DFT results

formula	space group	functional	bulk modulus [GPa]	expt.
Ca7HfN6	Ibam	r2SCAN	85	-
Mn3TiS6	R3	r2SCAN	84	-
monoclinic Cu2O(SeO3)	-	r2SCAN	60	Cu2O(SeO3) (cubic, P213): bulk modulus 74.8 GPa (quoted from earlier high-pressure experiment)
LaLuO2	R-3m	r2SCAN	130	-
K2ReH9	P-62m	r2SCAN	20	-
Ba3AgAl	P21/m	r2SCAN	17	-
Ti6ON	P-31c	r2SCAN	165	-
ScAuSi	P-6m2	r2SCAN	125	-
ordered SrTe0.2Se0.8	I4/m	r2SCAN+rVV10	44	-
Ag3GeF9	C2/c	r2SCAN	36	-
ScAg2Sn	P4/mmm	r2SCAN	87	-
NbS2	Cmcm	r2SCAN+rVV10	51	NbS2 (phase not stated): bulk modulus 57 GPa
YSc2Ag4Si4	Immm	r2SCAN	109	-
NaErP2S6	P-1	r2SCAN	30	-
Ba2Sr2Fe4O11	Cmmm	r2SCAN+U	138	-
GeIrSe	P21	r2SCAN	147	-
TiTaTe4	P2/m	r2SCAN+rVV10	33	-
Zr3Ti4	P63/m	r2SCAN	105	-
Ba2ZnSn	Fm-3m	r2SCAN	27	-
Ca3PtAu2	Cmmm	r2SCAN	61	-
Ti3TlC	Pm-3m	r2SCAN	155	-
gratonite (Pb9As4S15)	-	r2SCAN+rVV10	35	-
MgNi3Sn2	P6/mmm	r2SCAN	112	-
TiMoGaC	P-3m1	r2SCAN	178	-
Ca5Sn2As6	Pbam	r2SCAN+rVV10	50	-
C14 Laves phase Li2Ca	P63/mmc	r2SCAN	16	-
SrAg4Zn	P-6m2	r2SCAN	69	-
La3Ti2O4N3	I-4m2	r2SCAN	185	-
La2MgVO6	P21/c	r2SCAN+U	156	-
Al11S16	P-4m2	r2SCAN	84	-
Ti5MnRh4	P4/mmm	r2SCAN	195	-
spinel ZnAl2Se4	-	r2SCAN	76	ZnAl2Se4 (defect chalcopyrite, I-4): bulk modulus 43.7 GPa (second-order Birch-Murnaghan fit, high-pressure X-ray diffraction)